Computed values

In experiments on Co0.5Pd0.5 (alloy, Fm-3m), the ordered moment is 1.97 μB (for Co, magnetic diffuse neutron scattering). PBEsol gives CoPd in R-3m, no. 166 a density of states within about 0.2 eV of the Fermi level of 1.082 states/eV per atom, a mean Fermi velocity of 3.560 10⁵ m/s, a spin polarisation near the Fermi level of -73.42 % and a largest spin moment on one atom of 1.909 μB.
r2SCAN gives KCuVN₂ in P-4m2, no. 115 (-1% equibiaxial strain in (001)) a density of states within about 0.2 eV of the Fermi level of 0.245 states/eV per atom.
r2SCAN gives CuMg₄P₃ in P-6m2, no. 187 (at 1 GPa) a density of states within about 0.2 eV of the Fermi level of 0.299 states/eV per atom.
PBEsol predicts that In₂CO in P-6m2, no. 187 has a density of states within about 0.2 eV of the Fermi level of 0.128 states/eV per atom.
LDA gives Sn₂CGe in R3m, no. 160 a density of states within about 0.2 eV of the Fermi level of 0.168 states/eV per atom and a mean Fermi velocity of 4.474 10⁵ m/s.
PBEsol predicts that Mn2HgSi in P4/mmm has a density of states within about 0.2 eV of the Fermi level of 0.696 states/eV per atom, a mean Fermi velocity of 3.196 10⁵ m/s, a spin polarisation near the Fermi level of -45.48 % and a largest spin moment on one atom of 2.393 μB.
PW91 predicts that Zr2N in P42/mnm (-3% biaxial strain in the (001) plane) has a density of states within about 0.2 eV of the Fermi level of 0.541 states/eV per atom.
r2SCAN gives HfTi3N4 in Pm-3m a density of states within about 0.2 eV of the Fermi level of 0.417 states/eV per atom.
LDA (VWN) predicts that GeSi₃C₃Sn in P3m1, no. 156 (at 4.5 GPa) has a density of states within about 0.2 eV of the Fermi level of 0.232 states/eV per atom.
vdW-DF-cx gives Co₃Ir in P4/mmm, no. 123 (in the unit cell of Co₃Cu) a density of states within about 0.2 eV of the Fermi level of 1.386 states/eV per atom, a mean Fermi velocity of 2.979 10⁵ m/s, a spin polarisation near the Fermi level of -9.31 % and a largest spin moment on one atom of 1.468 μB.
PBEsol gives Mo₂Si₃Ge in Amm2, no. 38 a density of states within about 0.2 eV of the Fermi level of 0.097 states/eV per atom.
LDA gives Zr₂CS MAX phase in P6₃/mmc, no. 194 (at 7.5 GPa) a density of states within about 0.2 eV of the Fermi level of 0.184 states/eV per atom.
r2SCAN+SOC predicts that ZrMo3N4 in Cmmm has a density of states within about 0.2 eV of the Fermi level of 0.551 states/eV per atom.
LDA (VWN) gives TiW₃ in Ama2, no. 40 a density of states within about 0.2 eV of the Fermi level of 0.899 states/eV per atom.
As measured, Au (Fm-3m) has a shear modulus of 27 GPa (polycrystal, pure, annealed), a Young's modulus of 78 GPa (fcc), a C11 of 186 GPa (fcc) and a C12 of 157 GPa (single crystal, 298 K, adiabatic). WC predicts that Au in Fm-3m has a density of states within about 0.2 eV of the Fermi level of 0.284 states/eV per atom, a mean Fermi velocity of 13.37 10⁵ m/s, a shear modulus (Hill average) of 23.66 GPa, a Young's modulus (Hill average) of 67.90 GPa, an elastic constant C11 of 192.3 GPa and an elastic constant C12 of 166.0 GPa.
revPBE predicts that Si2CGe in R3m (+0.75% uniaxial strain along [11-20]) has a density of states within about 0.2 eV of the Fermi level of 0.201 states/eV per atom.
PBE predicts that Nb₆PtPd in P4/mmm, no. 123 (-1% equibiaxial strain in (110)) has a density of states within about 0.2 eV of the Fermi level of 1.045 states/eV per atom, an energy relative to the unstrained cell of 3.532 meV/atom and a mean in-plane stress, positive in tension of -2.746 GPa.
PBE gives Zr₂CN in P-3m1, no. 164 a density of states within about 0.2 eV of the Fermi level of 0.337 states/eV per atom and a mean Fermi velocity of 4.867 10⁵ m/s.
r2SCAN predicts that Ru3Ge in Pm-3m (on the lattice of Fe3Ge) has a density of states within about 0.2 eV of the Fermi level of 1.299 states/eV per atom and a mean Fermi velocity of 3.265 10⁵ m/s.
PBE gives Ce₂SbO₂ in I4/mmm, no. 139 (in the unit cell of Ce₂BiO₂) a density of states within about 0.2 eV of the Fermi level of 2.079 states/eV per atom, a spin polarisation near the Fermi level of 93.60 % and a largest spin moment on one atom of 0.495 μB.
Measurements on unstrained Fe3N (P6322) find an ordered moment of 2 μB (powder, for Fe, SQUID magnetometry). PBEsol predicts that epsilon-Fe₃N (-1% equibiaxial strain in (11-20)) has a density of states within about 0.2 eV of the Fermi level of 0.871 states/eV per atom, a spin polarisation near the Fermi level of -33.82 %, a largest spin moment on one atom of 1.953 μB and a mean in-plane stress, positive in tension of -3.832 GPa.
PBE+D3(BJ) predicts that VPtSSe₃ in P3m1, no. 156 (sheared by +1.5% between the [1-100] and [0001] axes) has a density of states within about 0.2 eV of the Fermi level of 0.461 states/eV per atom, a spin polarisation near the Fermi level of 76.58 %, a largest spin moment on one atom of 1.265 μB, an energy relative to the unstrained cell of 0.385 meV/atom and a shear stress of 0.411 GPa.
LDA predicts that a two-dimensional (2D) nanosheet of CrSbS₃ (biaxial in-plane strain ε = +2.4%) has a density of states within about 0.2 eV of the Fermi level of 0.532 states/eV per atom, a spin polarisation near the Fermi level of 76.50 % and a largest spin moment on one atom of 2.452 μB.
LDA predicts that CaF2-type CoSi₂ has a density of states within about 0.2 eV of the Fermi level of 0.332 states/eV per atom and a mean Fermi velocity of 7.715 10⁵ m/s.
PBE predicts that Fe2Co3Ni in P3m1 (+3% biaxial strain in the (11-20) plane) has a density of states within about 0.2 eV of the Fermi level of 1.101 states/eV per atom, a spin polarisation near the Fermi level of -66.88 %, a largest spin moment on one atom of 2.571 μB, an energy relative to the unstrained cell of 17.64 meV/atom and a mean in-plane stress, positive in tension of 9.230 GPa.
PBE gives Pt₃NiAl₄ in R3, no. 146 a density of states within about 0.2 eV of the Fermi level of 0.191 states/eV per atom.
SCAN predicts that Ni₂AuBi in Fm-3m, no. 225 has a density of states within about 0.2 eV of the Fermi level of 0.503 states/eV per atom and a mean Fermi velocity of 5.794 10⁵ m/s.
PBEsol gives TaNbCSi in R3m a density of states within about 0.2 eV of the Fermi level of 0.670 states/eV per atom and a mean Fermi velocity of 5.027 10⁵ m/s.
r2SCAN gives Zr₂CTe in P6₃/mmc, no. 194 a density of states within about 0.2 eV of the Fermi level of 0.227 states/eV per atom.
RPBE gives LiGa₂ in Fm-3m, no. 225 (in the unit cell of AuGa₂) a density of states within about 0.2 eV of the Fermi level of 0.455 states/eV per atom and a mean Fermi velocity of 10.81 10⁵ m/s.
PBE predicts that HfSi₃C₂Ge₂ in Amm2, no. 38 has a density of states within about 0.2 eV of the Fermi level of 0.213 states/eV per atom.
PBE gives Co2PdPtCu4 in P4mm (-0.75% biaxial strain in the (001) plane) a density of states within about 0.2 eV of the Fermi level of 0.741 states/eV per atom, a spin polarisation near the Fermi level of -50.33 %, a largest spin moment on one atom of 1.766 μB, an energy relative to the unstrained cell of 0.754 meV/atom and a mean in-plane stress, positive in tension of -1.191 GPa.